Computed values

compound	space group	system	functional	remark	result	measured
rhombohedral SnGeBi₂Te₅	R3m, no. 160	-	r2SCAN+rVV10	-	volume 33.0 A^3/atom	-
InHBrI	R3m	on the lattice of YHBrI	r2SCAN+D3(BJ)	without LO-TO splitting	highest-frequency Γ mode without LO–TO splitting 901 cm^-1	-
Ga4BAs5	I-4	-	AM05	-	m_h* (harmonic average over directions) 0.137 m_e	-
rhombohedral magnesium telluride (MgTe)	R-3m, no. 166	uniaxial strain ∥ [11-20]: -1%	HSE06+D3	-	computed minimum direct energy gap 3.038 eV; strain energy E_s 0.385 meV/atom; uniaxial stress σ (positive in tension) -0.364 GPa	unstrained MgTe (F-43m): band gap = 3.5 eV (quoted in the Experimental column of Table 1)